Calculated properties

[DFT (PBEsol)] lead iron tin oxide (PbFe2SnO6) in No. 123: volume = 10.9 Å³ per atom
[DFT (PBEsol)] ordered Hf0.5Zr0.5C in No. 74: volume = 12.5 Å³ per atom
[rSCAN] ScAlN2 in R-3m, +3% uniaxial strain along [11-20]: volume = 10.0 Å³ per atom
[DFT (PBEsol)] PbRbI2Br in No. 47: volume = 43.1 Å³ per atom
[r2SCAN meta-GGA] ordered CdS0.5Se0.5 in No. 1: volume = 27.1 Å³ per atom
[BLYP] titanium niobium vanadium nitride (Ti2Nb2VN5) in No. 107: volume = 10.4 Å³ per atom
[GFN1-xTB (tight binding)] zinc-blende aluminum phosphide in No. 216: volume = 21.5 Å³ per atom
[SevenNet-0 (machine-learned potential)] Sn3Ge4Se4Te3 in R3m, +2.4% biaxial strain in the (0001) plane: volume = 28.5 Å³ per atom
[DFT (PBEsol)] cubic barium stannate in No. 221: volume = 14.1 Å³ per atom; vs measured: volume 13.87 Å³/atom (diffraction)
[rSCAN] Ru-Cu-Al compound Ru2CuAl5 in No. 25: volume = 13.7 Å³ per atom
[PBE+U] cadmium nickel tungsten oxide (Cd2NiWO6) in No. 148: volume = 12.0 Å³ per atom
[DFT (PBEsol)] In-Sn compound InSn in No. 194: volume = 28.0 Å³ per atom
[DFT (PBE)] ordered Si0.5Ge0.375Sn0.125 in No. 8, under uniaxial strain of +1.6% in the [010] direction: volume = 23.6 Å³ per atom
[SevenNet-l3i5 (machine-learned potential)] gold bismuth telluride (AuBiTe4) in No. 10: volume = 33.1 Å³ per atom
[DFT (PBEsol)] Ag2NiGeTe4 in I-42m: volume = 22.9 Å³ per atom
[DFT (PBE)] strontium bismuth oxide (Sr4Bi2O) in No. 139: volume = 32.3 Å³ per atom
[PET-OMAD-S (machine-learned potential)] gallium aluminum nitride (Ga2AlN3) in No. 186: volume = 11.1 Å³ per atom
[DFT-LDA] CaCsI2Br in No. 47, biaxially strained by -2% in the (001) plane: volume = 36.3 Å³ per atom
[PBE+U] strontium molybdenum chromium oxide (Sr2MoCrO6) in No. 2: volume = 12.5 Å³ per atom
[RPBE] strontium hafnium ruthenium oxide (Sr2HfRuO6) in No. 87: volume = 13.5 Å³ per atom
[MACE-MPA-0+D3(BJ) (machine-learned potential)] wurtzite aluminum nitride, at 10 GPa: volume = 9.9 Å³ per atom; vs measured: AlN (P63mc) at ambient pressure: volume 10.43 Å³/atom (diffraction)
[PET-OMat-S (machine-learned potential)] potassium lanthanum tin sulfide (KLaSn2S6) in No. 123: volume = 25.5 Å³ per atom
[MACE-MPA-0 (machine-learned potential)] titanium vanadium silicide (TiVSi4) in No. 22, at 6 GPa: volume = 12.8 Å³ per atom
[DFT (PBEsol)] TiC (titanium carbide) in No. 186: volume = 11.5 Å³ per atom; vs measured: TiC (Fm-3m): volume 10.13 Å³/atom (diffraction)
[DFT (PBEsol)] kesterite CZTSe, biaxially strained by +1.5% in the (001) plane: volume = 22.9 Å³ per atom; vs measured: unstrained Cu2ZnSnSe4 (I-42m): volume 22.93 Å³/atom (diffraction)
[PBE+U] manganese cobalt silver oxide (Mn4Co3AgO12) in No. 148: volume = 10.1 Å³ per atom
[Stillinger-Weber (force field)] ordered ZnS0.6Te0.4 in No. 5, under uniaxial strain of +3% in the [010] direction: volume = 23.5 Å³ per atom
[PET-OMat-S (machine-learned potential)] lithium magnesium phosphide (LiMgP) in No. 129: volume = 18.9 Å³ per atom
[DFT-LDA] NiAs-type vanadium phosphide: volume = 12.7 Å³ per atom; vs measured: volume 13.62 Å³/atom (diffraction)
[DFT (PBE)] zinc-blende GaP in F-43m: volume = 20.8 Å³ per atom; vs measured: volume 20.24 Å³/atom (diffraction)
[PET-MAD-S 1.6+D3(BJ) (machine-learned potential)] InTe (indium monotelluride) in No. 12 (remark: doubtful: it relaxed to a cell whose proportions differ from the given one's by over 8%): volume = 32.4 Å³ per atom; vs measured: InTe (Fm-3m): volume 29.22 Å³/atom (diffraction)
[SevenNet-l3i5 (machine-learned potential)] Na-Y-Pd compound NaYPd10 in No. 191, under uniaxial strain of -1.6% in the [0001] direction: volume = 18.3 Å³ per atom